Computed values

Within MACE-MPA-0 (machine-learned potential), orthorhombic AuHgPb8 (C222) (-1.5% equibiaxial strain in (010)) is found to have a volume of 31.0 Å³/atom.
trigonal Cu2Pt (P-3m1) (+1% equibiaxial strain in (0001)) was studied in EAM (force field), where its volume equals 12.6 Å³/atom.
TaVMoO8 (Cm) (-1.5% biaxial strain in the (010) plane) was studied in MACE-MPA-0 (machine-learned potential), where its volume equals 13.6 Å³/atom.
orthorhombic calcium carbonate (CaCO3) (Ama2) (+1% equibiaxial strain in (001)) was studied in PBE, where its volume equals 13.0 Å³/atom. Experimentally, unstrained CaCO3 (Ama2) has a volume of 12.51 Å³/atom (293 K, diffraction).
zinc-blende InP (F-43m) was studied in GFN1-xTB (tight binding), where its volume equals 26.7 Å³/atom. In experiments on it, the volume is 25.27 Å³/atom (diffraction).
trigonal Pb2SeTe2Zn (P3m1) (1.5 GPa) was studied in r2SCAN, where its volume equals 29.3 Å³/atom.
Within SCAN, trigonal GePbSn2 (P3m1) (uniaxial [0001] strain of -3%) is found to have a volume of 32.7 Å³/atom.
Within PBE, marcasite-type iron diselenide (uniaxial [010] strain of -1.2%) (remark: doubtful) is found to have a volume of 16.5 Å³/atom. In experiments on unstrained FeSe2 (Pnnm), the volume is 16.48 Å³/atom (50 K, diffraction).
Within PBE, orthorhombic ordered Ba0.5Sr0.5TiO3 (Amm2) (+1.5% equibiaxial strain in (001)) is found to have a volume of 13.2 Å³/atom.
Within r2SCAN, B2 ZrRu (Pm-3m) is found to have a volume of 17.3 Å³/atom. When ZrRu (Pm-3m) is measured, the volume is 17.21 Å³/atom (diffraction).
Within PBE, DyV2B2 (Fddd) is found to have a volume of 14.5 Å³/atom.
Within PBE, CaCd2PSb (P3m1) is found to have a volume of 26.3 Å³/atom.
cubic Ag2MgSc (Fm-3m) was studied in PBE, where its volume equals 19.3 Å³/atom.
hexagonal GeMgSb2Zn (P-6m2) was studied in PBEsol, where its volume equals 25.8 Å³/atom.
spinel LiTi2O4 (Fd-3m) (+1.5% biaxial strain in the (001) plane) was studied in PBEsol, where its volume equals 10.6 Å³/atom. When unstrained LiTi2O4 (Fd-3m) is measured, the volume is 10.55 Å³/atom (diffraction).
Within PBEsol, monoclinic Mo6TaW (Pm) (+1% equibiaxial strain in (001)) is found to have a volume of 15.8 Å³/atom.
Within PBE, orthorhombic CoLaZn (Pnma) is found to have a volume of 19.4 Å³/atom.
orthorhombic Fe3Mn (Pmm2) (-1.6% equibiaxial strain in (010)) was studied in MEAM (force field), where its volume equals 11.7 Å³/atom.
Within r2SCAN, cubic niobium nitride (NbN) (Fm-3m) is found to have a volume of 11.0 Å³/atom. In the lab, it shows a volume of 10.47 Å³/atom (diffraction).
Within WC, face-centered tetragonal indium (2 GPa) is found to have a volume of 24.8 Å³/atom. Measurements on In (I4/mmm) at ambient pressure find a volume of 26.02 Å³/atom (diffraction).
GdPd6As4 (P-6m2) was studied in PBE+U, where its volume equals 17.4 Å³/atom.
Within PBEsol, monoclinic CoNi3Si4 (Pm) is found to have a volume of 11.7 Å³/atom.
Within r2SCAN, rhombohedral Al2B2Se7Sr (R32) is found to have a volume of 31.3 Å³/atom.
Within EAM (force field), Fe7Co (Cmmm) is found to have a volume of 11.6 Å³/atom.
hexagonal C2Ta3 (P63/mmc) was studied in PBE, where its volume equals 13.4 Å³/atom.
tetragonal tantalum dioxyfluoride (TaO2F) (P42/mmc) (+3% equibiaxial strain in (001)) was studied in LDA, where its volume equals 15.6 Å³/atom.
Within PET-OMat-S (machine-learned potential), HgMg3S3Se (P3m1) is found to have a volume of 25.0 Å³/atom.
monoclinic ordered In0.5Ga2.5NAs2 (Pm) was studied in PBEsol, where its volume equals 19.2 Å³/atom.
orthorhombic CoFeNiPt (Pmmm) (+2% equibiaxial strain in (001)) was studied in PBEsol, where its volume equals 12.2 Å³/atom.
rhombohedral Al4LiPd (R-3m) (7.5 GPa) was studied in PET-MAD-S 1.6 (machine-learned potential), where its volume equals 16.0 Å³/atom.
trigonal ordered Cd0.5Zn0.5Te (P3m1) was studied in PBE, where its volume equals 32.5 Å³/atom.
Within rVV10, SnBiSbS4 (R3m) is found to have a volume of 25.9 Å³/atom.